Computed values

compound & symmetry & case & functional & remark & atomic volume [Å³ per atom] & expt. \\
\hline
rhombohedral ordered Sc₀.₅In₀.₅N & R3̄m & under 2 GPa & PET-MAD-S 1.6 (machine-learned potential) & - & 11.8 & - \\
trigonal diphosphorus triselenide & P3̄m1 & - & LDA & - & 20.0 & - \\
orthorhombic Co₂RhNi₃Mg₆ & Immm & +1% (001) biaxial strain & PET-MAD-S 1.6 (machine-learned potential) & - & 13.8 & - \\
MoSi2-type Ti₂Zn & - & - & r2SCAN & - & 16.1 & - \\
orthorhombic carborundum & Pnnm & under 3 GPa & GFN1-xTB (tight binding) & - & 11.4 & SiC (24-layer polytype, R3m) at ambient pressure: volume 10.37 Å³/atom (diffraction) \\
monoclinic ScGe₂SbS₅ & Cm & - & r2SCAN & - & 23.5 & - \\
YAsO3 & R3m & - & CAM-B3LYP & - & 17.5 & - \\
tetragonal BeHgS₂ & I4̄2d & - & MACE-MPA-0 (machine-learned potential) & - & 19.4 & - \\
monoclinic GaAlS₂Se & Cm & -0.5% (100) biaxial strain & SG4 & - & 22.1 & - \\
w-boron nitride & - & [11̄00] axis strained uniaxially by +1.2% & GFN1-xTB (tight binding) & - & 6.0 & unstrained BN (F-43m): volume 5.91 Å³/atom (diffraction) \\
CaNi2As2 & I4/mmm & - & PBEsol & - & 16.0 & - \\
orthorhombic dizinc stannate & Cmmm & - & HSE06 & - & 11.7 & - \\
BaSrLaRuO6 & R3 & -1.5% uniaxial strain along [11-20] & HSE06 & not the ground state & 15.1 & - \\
Ga2Te3 & I41md & - & r2SCAN & - & 35.8 & - \\
Ti3Al5 & Cmmm & - & MS2 & - & 15.8 & - \\
HfSnPtSe6 & R3 & - & r2SCAN+D3(BJ) & - & 24.8 & - \\
rhombohedral Sc₄Al₃N₇ & R3m & - & HSE12s & - & 9.9 & - \\
Ti4Fe & I4/m & at 3 GPa & PBEsol & - & 14.5 & - \\
tetragonal Ru₂CuAl₃ & P4/mmm & - & HSE06 & - & 13.2 & - \\
Ti2P2TeSe & Imm2 & - & r2SCAN & - & 17.8 & - \\
hexagonal SrCuGe & P6₃/mmc & - & r2SCAN+D3(BJ)-ATM & - & 23.0 & - \\
rhombohedral CdInAsS & R3m & [0001] axis strained uniaxially by +1.5% & PBEsol & - & 26.7 & - \\
trigonal Y₂ZrRh₃ & P3̄m1 & - & PBEsol & - & 18.7 & - \\
tetragonal Ag₈Ge & I4/mmm & - & r2SCAN+D3(BJ) & - & 16.9 & - \\